| Formula | Space group | Theory | Remark | Result | expt. |
|---|---|---|---|---|---|
| zero-dimensional perovskite tetracesium lead hexabromide | R-3c, No. 167 | r²SCAN+D3 | without LO-TO splitting | top optical phonon 125 cm-1 | Cs4PbBr6 (R-3c): highest zone-centre phonon 126 cm⁻¹ (film, Raman spectroscopy) |
| antifluorite dimagnesium silicide | - | B3LYP | - | elastic constant C33 124 GPa; elastic constant C44 47.4 GPa; elastic constant C66 47.4 GPa | C44 46.4 GPa |